Measurements on K2ThCu2S4 (C2/m) find an optical gap of 2.17 eV (at an unstated temperature, by optical spectroscopy). When K2ThCu2S4 (space group C2/m, monoclinic) is calculated with HSE, the computed bandgap energy is 1.96 eV. Experimentally, HgS (red HgS, P3121) has a band gap of 2.1 eV. When wurtzite HgS is calculated with SCAN+rVV10, the computed bandgap energy is 0.00 eV. We ran GGA-PBEsol on NiSnIn (space group Imma) and found that its computed bandgap energy is 0.00 eV. When In3AlP2Sb2 (space group Cm, monoclinic) is calculated with HSE, the computed bandgap energy is 0.81 eV. We ran BEEF-vdW on Zr3Ru2NiGa3 (space group P-62m) and found that its computed bandgap energy is 0.00 eV. We ran GW (G₀W₀@r2SCAN) on Cd2YAsO6 (space group R3, rhombohedral) and found that its computed bandgap energy is 3.60 eV. We ran HSE on ZnWO4 (space group P2/c) and found that its computed bandgap energy is 4.53 eV. We ran LAK on CuAl3P2Se2 (space group P-4m2, tetragonal) and found that its computed bandgap energy is 1.44 eV. In experiments on TiO2 (P42/mnm), the band gap is 3.0 eV (rutile). We ran LDA+U on rutile TiO2 (space group P4_2/mnm, tetragonal) and found that its computed bandgap energy is 2.25 eV. We ran HSEsol on ScAl2N3 (space group Imm2, orthorhombic) and found that its computed bandgap energy is 3.71 eV. We ran HSE on BaSrSe2O8 (space group P-3m1, trigonal) and found that its computed bandgap energy is 5.97 eV. As measured, WTe2 (1T' monolayer, Pmn21) has a band gap of 0.06 eV (monolayer, film, ARPES). When WTe2 (space group R3m) (+3% biaxial strain in the (0001) plane, other dimensions held) is calculated with DD-RSH-CAM, the computed bandgap energy is 0.88 eV. We ran LDA (VWN) on MoCu2Al (space group P63/mmc) and found that its computed bandgap energy is 0.00 eV. We ran DD-RSH-CAM on NaC2O2 (space group C2/m, monoclinic) and found that its computed bandgap energy is 5.37 eV. We ran HSE on BaLa2SnO6 (space group R3) and found that its computed bandgap energy is 4.77 eV. When Ni2SnSb (space group P-6m2, hexagonal) is calculated with optB86b-vdW, the computed bandgap energy is 0.00 eV. We ran HSE on TaTi2CN2 (space group Cm) and found that its computed bandgap energy is 0.00 eV. When LuScInF7 (space group Amm2, orthorhombic) is calculated with HSE, the computed bandgap energy is 5.02 eV. We ran r2SCAN+D3(BJ) on Zr2SnPtS8 (space group P3m1) and found that its computed bandgap energy is 0.86 eV. When cubic perovskite CaNbO3 is calculated with GGA-PBEsol, the computed bandgap energy is 0.00 eV. We ran r2SCANh on In3P2As (space group C222, orthorhombic) and found that its computed bandgap energy is 1.18 eV. When Mg2Pb2SnS5 (space group R3m, rhombohedral) (+2.4% [0001] uniaxial strain, lateral dimensions fixed) is calculated with HSE, the computed bandgap energy is 0.73 eV. We ran HSE on RhScAl2S6 (space group R-3, rhombohedral) and found that its computed bandgap energy is 2.15 eV. When Mo3WO12 (space group Cm, monoclinic) is calculated with HISS, the computed bandgap energy is 2.95 eV.